DFT results

r²SCAN+rVV10 gives ZnCN₂ (Fdd2, no. 43) a V/N of 12.8 Å3/atom. Experimentally, ZnCN2 (I-42d) has a volume of 13.16 Å³/atom (293 K, diffraction). r²SCAN+rVV10 gives BaBe(OH)₄ (P4bm, no. 100) a magnetization M of 0.00 μ_B/atom. PBE predicts that Ta3IrB6 (P21/m) (no spin) has a V/N of 9.9 Å3/atom. r2SCAN gives RbOH (Ima2, no. 46) a V/N of 14.9 Å3/atom. r²SCAN+U gives CsV₂O₅ (Pna2₁, no. 33) a crystal density of 4.17 g/cm3 and a formation energy ΔE_cp relative to the most competing phases of 21 meV per atom. Experimentally, CsV2O5 (monoclinic, P21/c) has a density of 3.87 g/cm³. r2SCAN gives TlRuO₃ (Pm-3m, no. 221) a magnetization M of 0.00 μ_B/atom. r2SCAN predicts that Ti₃V₃BP₂ (P-62m, no. 189) has a magnetization M of 0.28 μ_B/atom. HSEsol predicts that Cu₆W₄S₁₁ (P3m1, no. 156) has a calculated lowest direct bandgap of 2.47 eV, a calculated band gap in the presence of spin-orbit coupling of 2.19 eV, a crystal density of 5.01 g/cm3 and a formation energy ΔE_cp relative to the most competing phases of 99 meV per atom.